Computed values

PET-MAD-S 1.6 (machine-learned potential) gives PdCuSnSb [#156] an energy of formation of -0.23 eV/atom. When V3Sn (Pm-3n) is measured, the formation enthalpy is -66.9 kJ/mol, or -0.173 eV/atom (cubic, 298 K). GGA-PBEsol predicts that A15 V<sub>3</sub>Sn [#223] has an energy of formation of -0.11 eV/atom. r²SCAN gives TiZr<sub>2</sub>N<sub>3</sub> [#164] an energy of formation of -1.90 eV/atom. PBE+D3 gives ordered InP<sub>0.5</sub>Sb<sub>0.5</sub> [#115] an energy of formation of -0.16 eV/atom. PET-MAD-S 1.6 (machine-learned potential) predicts that TaNb<sub>2</sub>C<sub>3</sub> [#164] has an energy of formation of -0.71 eV/atom. GGA-PBEsol predicts that TaRhRu2 [P4/mmm] has an energy of formation of -0.33 eV/atom. r²SCAN predicts that ordered Sn<sub>0.5</sub>Si<sub>0.5</sub>O<sub>2</sub> [#109] (remark: doubtful: it includes the strain energy of another functional's geometry) has an energy of formation of -2.30 eV/atom. LDA predicts that InScN2 [R3m] has an energy of formation of -1.10 eV/atom. r²SCAN gives Heusler MgNi<sub>2</sub>Sn an energy of formation of -0.25 eV/atom. GGA-PBEsol gives TaVN<sub>2</sub> [#187] an energy of formation of -1.29 eV/atom. GGA-PBEsol gives ordered Hf<sub>0.25</sub>Zr<sub>0.75</sub>N [#187] an energy of formation of -1.88 eV/atom. GGA-PBEsol gives ordered Rb<sub>0.75</sub>Li<sub>0.25</sub>I [#221] an energy of formation of -1.48 eV/atom. LDA gives TaVMoC<sub>2</sub> [#160] (remark: doubtful: it includes the strain energy of another functional's geometry) an energy of formation of -0.43 eV/atom. optB88-vdW gives TaNbSi4 [P4/mmm] (remark: doubtful: it includes the strain energy of another functional's geometry) an energy of formation of -0.29 eV/atom. GGA-PBEsol gives ZrNb<sub>2</sub>C [#194] an energy of formation of -0.33 eV/atom. GGA-PBEsol gives YScP<sub>2</sub>O<sub>8</sub> [#119] an energy of formation of -3.08 eV/atom. Measurements on Ti3Al (P63/mmc) find a formation enthalpy of -96 kJ/mol. rev-vdW-DF2 gives α2-Ti<sub>3</sub>Al (remark: doubtful: it includes the strain energy of another functional's geometry) an energy of formation of -0.29 eV/atom. GGA-PBE gives K2PdF4 [P4/mmm] (remark: doubtful: it includes the strain energy of another functional's geometry) an energy of formation of -2.15 eV/atom. LDA predicts that ordered Na<sub>0.75</sub>Li<sub>1.25</sub>O [#215] has an energy of formation of -1.77 eV/atom. MACE-MPA-0 (machine-learned potential) gives AlNbCO [P3m1] an energy of formation of -0.95 eV/atom. GGA-PBE predicts that ordered WGe<sub>0.5</sub>Si<sub>1.5</sub> [#99] has an energy of formation of -0.22 eV/atom. r²SCAN predicts that Ti<sub>2</sub>IrAl [#123] has an energy of formation of -0.63 eV/atom. WC predicts that ordered Ti<sub>0.25</sub>Zr<sub>0.75</sub>N [#123] has an energy of formation of -2.12 eV/atom. GGA-PBEsol gives ordered Ta<sub>0.5</sub>Nb<sub>0.5</sub>Si [#187] an energy of formation of 0.20 eV/atom.